crystal	symmetry	system	functional	remark	result	measured
cubic Al4AsP3	P-43m, #215	-	PBE+D3(BJ)	-	volume 21 Å³ per atom	-
triclinic LiAg3C2O6	P1, #1	-	PBEsol	-	hole mass (harmonic mean over directions) 1.155 m_e	-
GaScO3	P3m1	sheet, 1 layer	PBEsol	-	calculated smallest direct gap 1.373 eV	-
hexagonal CoVP2(11-20) slab	P63/mmc, #194	4.9-Å-thick slab	PBE	-	density of states within about 0.2 eV of the Fermi level 0.536 states/eV per atom	-
orthorhombic Ge2N2O(010) slab	Cmc21, #36	8.7-Å-thick slab	HSE06@PBE	-	ionization potential 7.5 eV	-
K2AlF5	P4/mmm	-	PBEsol	-	lattice constant a 5.905 Å; lattice constant c 3.701 Å; density 2.576 g/cm³; mean distance to the nearest neighbour 2.055 Å; mean distance from K to its 10 nearest neighbours 2.834 Å	a = 5.97, c = 3.7 Å (Cs2MnF5 structure type, tetragonal, powder); K2AlF5 (K2AlF5-2, orthorhombic Pbcn): density = 2.959 g/cm³ (single crystal, 293 K, X-ray density, single-crystal X-ray diffraction)
trigonal In2GaAlN4(11-20) slab	P3m1, #156	5.1-Å-thick slab	PBE	-	surface energy 1.4 J/m²	-
schiavinatoite (BNbO4)	-	-	PBEsol	-	volume 9 Å³ per atom	volume = 8.81 Å³/atom (diffraction)
monoclinic Ge6Si	C2/m, #12	P-on-Ge substitution (site 4 of 6), 1 in every 36 substituted	LDA	doubtful: it includes the strain energy of another functional's geometry	substitution energy 0.4 eV	-
elemental rhodium(111) slab	-	6.6-Å-thick slab	PBE	-	calculated band gap 0.0 eV	bulk Rh (Fm-3m): band gap = 0 eV (a metal, no gap)
NbWSe4	C2/m	-	PBE+D3(BJ)	-	energy of formation -0.7 eV per atom	-
monoclinic Pd3PtGe2Si2	Cm, #8	-	MACE-MPA-0 (machine-learned potential)	-	energy of formation -0.5 eV per atom	-